DFT results

- Sr2Cu6ZnAl [C2/m, monoclinic]: r2SCAN first-neighbor distance r(Cu–Cu) 2.43 Å, shortest Cu–Al bond length 2.44 Å, shortest Cu–Zn bond length 2.46 Å, shortest Sr–Cu bond length 3.14 Å
- Na5VO5 [Pbcm]: r2SCAN dE_g/dP -19.5 meV/GPa, computed band gap volume deformation potential 0.99 eV, computed volume deformation potential of the minimum direct band gap 0.93 eV, bulk modulus (K) 50.7 GPa
- BaIn2O4 [P2_1/m, monoclinic]: r2SCAN stiffness coefficient c46 0.4 GPa
- CdPd2(PO4)2 [Fddd, orthorhombic]: r2SCAN mean atomic volume 12.0 Å^3/atom
- NaSr2CmTi4O12 [P-42m]: HSE06 computed minimum direct band gap 3.40 eV, computed electronic band gap E_g with SOC included 3.19 eV
- 6H-perovskite Ba3FeIr2O9: r2SCAN+U formation energy per atom -2.07 eV atom⁻¹
- CrMn2AlB4 [Pmmm]: r2SCAN first-neighbor distance r(B–B) 1.74 Å, shortest Mn–B bond length 2.17 Å, shortest Cr–B bond length 2.28 Å, shortest Al–B bond length 2.29 Å
- Ni3IrTe8 [C2/m]: r2SCAN+rVV10 unscreened intraband plasma energy 3.29 eV, smallest eigenvalue of the unscreened plasma frequency tensor 2.91 eV, position of the lowest plasmon resonance 18.77 eV, LSPR quality factor −ε′/ε″ (λ = 633 nm) 0.31, solar absorptance of an opaque sample 39 %, visible light transmittance of a 10 nm film 26 %
- Rb2SrUS4 [P2/m]: r2SCAN+rVV10 shifted to the HSE06 gap computed onset energy in excess of the band gap E_g 0.32 eV, lowest photon energy with direct absorption coefficient α_dir ≥ 10 μm⁻¹ 3.37 eV, direct-transition absorption coefficient α(589 nm) 0.00 per μm, ideal PCE at 0.5 μm absorber thickness (direct transitions only) 5.0 %
- CsMgZn3As2P [Pmm2, orthorhombic]: r2SCAN DOS effective mass m_d* of the conduction band 0.43 m0, effective density of states for electrons at room temperature 7e+18 cm^-3, energy separation to the next conduction band 0.93 eV, hole effective mass m_p* 0.65 m0, hole density-of-states effective mass 1.5 m0, effective density of states for holes at room temperature 4.7e+19 cm^-3
- Ti8NiCu3 [P4/mmm, tetragonal]: r2SCAN shortest Ti–Ni bond length 2.60 Å, shortest Ti–Cu bond length 2.69 Å
- BiAs (bismuth arsenide) [R3m, rhombohedral]: r2SCAN+rVV10 imaginary part of the interband dielectric function at 0.5 eV 20, imaginary part of the interband dielectric function at 0.75 eV 61, imaginary part of the interband dielectric function at 1 eV 52, imaginary part of the interband dielectric function at 1.25 eV 54, imaginary part of the interband dielectric function at 1.5 eV 55, imaginary part of the interband dielectric function at 2 eV 51
- SrGa2Te4 [I422]: r2SCAN+rVV10 computed minimum direct band gap with spin-orbit coupling 0.84 eV [expt.: SrGa2Te4 (I4/mcm): band gap = 0.93 eV (powder, 295 K, diffuse reflectance)]
- Sc2ZnGa9 [P4/mmm, tetragonal]: r2SCAN CIELAB lightness L* 91, colour parameter a* 0.00, colour coordinate b* 1, CIELAB chroma 1
- CaLuCuSe3 [Cmcm]: HSE06 computed minimum direct band gap 2.17 eV, computed electronic band gap E_g with SOC included 1.83 eV
- AgTi(SO4)2 [C2/m]: HSE06 computed minimum direct band gap 3.21 eV